Within PET-MAD-S 1.6 (machine-learned potential), tetragonal Ba2 Bi1 Cu4 Sn3 (P-4m2) ((100) in-plane biaxial strain of +1%) is found to have a volume of 24.4 Å³ per atom.
rhombohedral Br6 Sn1 Zn1 (R-3) was studied in rMS-RPBEl, where its volume equals 31.1 Å³ per atom.
Within PET-OMAD-S (machine-learned potential), orthorhombic Hg3 Mg1 Se2 Te2 (Cmm2) is found to have a volume of 31.0 Å³ per atom.
Si3Ge7 (I-4m2) (+2.4% uniaxial strain along [100]) was studied in DFT (r2SCAN), where its volume equals 22.3 Å³ per atom.
Experimentally, K2 O7 Sr1 Ta2 (I4/mmm) has a volume of 14.42 Å³/atom (diffraction). Within DFT (r2SCAN), tetragonal K2 O7 Sr1 Ta2 (I4/mmm) is found to have a volume of 14.4 Å³ per atom.
SrCdCr2O8 (I-4m2) was studied in CAM-B3LYP+SOC, where its volume equals 14.3 Å³ per atom.
Within DFT (PBEsol), orthorhombic Cd1 S1 Te2 Zn2 (C222) ((001) in-plane biaxial strain of +2%) is found to have a volume of 24.4 Å³ per atom.
monoclinic C2 Sc1 (C2/c) was studied in DFT (r2SCAN), where its volume equals 11.6 Å³ per atom.